{"compound": "YCo3Ir2", "space_group": "P6/mmm", "method": "GGA-PBEsol", "near-Fermi-level density of states (DOS, window half-width ≈ 0.4 eV) [states/eV per atom]": 1.555, "spin polarization near the Fermi level [%]": -42.06, "maximum site-projected spin moment [μB]": 1.377}
{"compound": "VNbO4", "space_group": "Cmm2", "system": "(010) surface, 10.0 Å film", "method": "HISS", "calculated band gap [eV]": 0.00}
{"compound": "Zr5Ti3N8", "space_group": "P2/m", "system": "neutral Zr-on-Ti antisite (site 2 of 3), 32-atom cell", "method": "GGA-PBEsol", "near-Fermi-level density of states (DOS, window half-width ≈ 0.4 eV) [states/eV per atom]": 0.358}
{"compound": "4Hb-TaS2", "space_group": "P63/mmc", "system": "sheet, 1 layer", "method": "rMS-RPBEl", "E_vac − EF [eV]": 4.95, "measured": "TaS2 (P-3m1): work function 5.2 eV"}
{"compound": "Li₁₆Au₃Cu", "space_group": "I4/m", "method": "r²SCAN+SOC", "E_f [eV per atom]": -0.23}
{"compound": "MnCs₃O₃", "space_group": "P1", "method": "HSE", "a-axis lattice constant [Å]": 6.943, "lattice constant b [Å]": 7.415, "c lattice constant [Å]": 7.507}
{"compound": "RuRh2Pt", "space_group": "I-4m2", "method": "r²SCAN", "near-Fermi-level density of states (DOS, window half-width ≈ 0.2 eV) [states/eV per atom]": 1.169, "Fermi velocity averaged over the Fermi surface [10⁵ m/s]": 4.613}
{"compound": "ordered Hf₀.₅Zr₀.₅Ga(110) slab", "space_group": "I4₁md", "system": "thickness t = 6.8 Å", "method": "TM", "E_vac − EF [eV]": 4.43}
{"compound": "Ir₂HfY", "space_group": "P4/mmm", "system": "Ti replacing Hf, site fraction 1/8", "method": "GAM", "ΔE_sub [eV]": 0.49}
{"compound": "RaBa₃F₈", "space_group": "Pm3̄m", "method": "HSE", "Debye temperature ΘD from the average sound velocity [K]": 262.1}
{"compound": "Co₆MgAsP₃", "space_group": "P6̄m2", "system": "Ir replacing Co (4-fold site), site fraction 1/18", "method": "rev-vdW-DF2", "remark": "doubtful: it includes the strain energy of another functional's geometry", "ΔE_sub [eV]": 0.56}
{"compound": "NiPdPt₂Mn₆", "space_group": "P4mm", "method": "N12", "remark": "doubtful", "net magnetization [μB/atom]": 1.72}
{"compound": "Ti₂PbBaO₆", "space_group": "Amm2", "system": "Sn replacing Pb, site fraction 1/4", "method": "DD-r²SCANH", "calculated widest DOS gap near the Fermi level EF [eV]": 3.457, "calculated HOMO-LUMO energy gap ΔEHL [eV]": 3.457}
{"compound": "NiNaRb₂F₆", "space_group": "Fm3̄m", "method": "r²SCAN", "a-axis lattice constant [Å]": 8.368, "measured": "a = 8.37 Å (powder)"}
{"compound": "Pt₂MgSrSi₂", "space_group": "P3̄m1", "method": "GGA-PBEsol", "mean atomic volume [Å3/atom]": 18.9}
{"compound": "Pd₂P(111) slab", "space_group": "Fm3̄m", "system": "thickness t = 9.8 Å", "method": "r²SCAN", "near-Fermi-level density of states (DOS, window half-width ≈ 0.2 eV) [states/eV per atom]": 0.540}
{"compound": "Al₅Cu₂Ag₃", "space_group": "Cm", "system": "Ga replacing Al (next to 1 Ag, 6 Al and 5 Cu), site fraction 1/15", "method": "SCAN+rVV10", "near-Fermi-level density of states (DOS, window half-width ≈ 0.4 eV) [states/eV per atom]": 0.253}
{"compound": "MnTl₂NaCl₆", "space_group": "I4/m", "method": "DD-r²SCANH", "calculated HOMO-LUMO energy gap ΔEHL [eV]": 2.419, "maximum site-projected spin moment [μB]": 3.869}
{"compound": "Ga₂In₂La₃(010) slab", "space_group": "C2/m", "system": "thickness t = 10.4 Å", "method": "r²SCAN", "mean distance to the closest neighbouring atom [Å]": 2.903, "slab thickness between the outermost nuclei [Å]": 8.707, "shortest interatomic distance [Å]": 2.523}
{"compound": "RuSrPF", "space_group": "P4/nmm", "method": "GGA-PBEsol", "remark": "without LO-TO splitting", "highest-frequency Γ mode without LO–TO splitting [cm^-1]": 369}
{"compound": "ordered NbWSe₃.₅Te₀.₅", "space_group": "P1", "system": "I replacing Se (site 3 of 7), site fraction 1/14", "method": "mTASK", "near-Fermi-level density of states (DOS, window half-width ≈ 0.4 eV) [states/eV per atom]": 0.335}
{"compound": "ordered Mg₀.₅Hg₀.₅I", "space_group": "P6₃/mmc", "method": "DSH", "calculated widest DOS gap near the Fermi level EF [eV]": 4.625, "calculated HOMO-LUMO energy gap ΔEHL [eV]": 4.625}
{"compound": "ZnRh₅", "system": "(101)-oriented film, thickness ≈ 10 Å, indexed as {331} in the underlying cubic cell, Pt substituted for the outermost Rh", "method": "HSE", "calculated band gap [eV]": 0.00}
{"compound": "At₂Br", "space_group": "C2", "method": "HSE06+D3(BJ)", "electron effective mass [m_0]": 0.63}
{"compound": "NiTeS₂", "space_group": "R3̄m", "method": "GGA-PBEsol", "elastic stiffness c44 [GPa]": -0.32}
{"compound": "RbCsAs₃", "space_group": "Fmmm", "method": "r²SCAN+D4", "hole eff. mass (directional harmonic avg.) [m_0]": 0.568}
{"compound": "ordered Pd₂NiSi₃.₅Ge₀.₅", "space_group": "Cm", "method": "GGA-PBEsol", "remark": "doubtful: the cells may differ in a second way, such as a distortion that only some of them made, so their differences needn't come from the stated change", "mixing energy relative to Pd₂NiGe₄ and Pd₂NiSi₄ in the R3̄m structure [meV atom⁻¹]": 1.078}
{"compound": "RuB2", "space_group": "Pmmn", "system": "(100) surface, 4.3 Å film", "method": "r²SCAN+rVV10", "E_vac − EF [eV]": 4.96}
{"compound": "Ti₈C₅", "space_group": "R3̄m", "system": "Gd replacing Ti (3-fold site), site fraction 1/16", "method": "GGA-PBEsol", "near-Fermi-level density of states (DOS, window half-width ≈ 0.4 eV) [states/eV per atom]": 0.576, "spin polarization near the Fermi level [%]": -2.95, "total spin moment per cell [μB]": 7.275, "maximum site-projected spin moment [μB]": 6.831}
{"compound": "PtRu₅(112̄0) slab", "space_group": "P6̄m2", "system": "thickness t = 8.1 Å", "method": "r²SCAN", "near-Fermi-level density of states (DOS, window half-width ≈ 0.2 eV) [states/eV per atom]": 1.317}
{"compound": "Ag8Cu", "space_group": "R-3", "method": "PET-MAD-S 1.6 (machine-learned potential)", "E_f [eV per atom]": 0.05}
{"compound": "orthorhombic LaTiO3", "space_group": "Pnma", "system": "Cl substituting for O (4-fold site), 1 in 24", "method": "r²SCAN", "ΔE_sub [eV]": 5.22}